{"compound": "zincblende gallium nitride", "space_group": "F-43m", "measured": "Knoop hardness = 1830 kgf/mm² (zincblende); GaN (P63mc): Poisson's ratio = 0.18 (single crystal, 298 K), longitudinal speed of sound = 7.799 km/s (single crystal, average of measured single-crystal elastic constants), transverse speed of sound = 4.44 km/s (from the single-crystal elastic constants), Debye temperature = 600 K (298 K)", "method": "r2SCAN", "Voigt-Reuss-Hill Poisson ratio ν_VRH": 0.261, "estimated Vickers hardness (empirical correlation) [GPa]": 16.86, "longitudinal sound velocity vl (polycrystalline) [km/s]": 7.532, "transverse elastic wave velocity in the polycrystal [km/s]": 4.286, "ΘD (elastic) [K]": 629.5}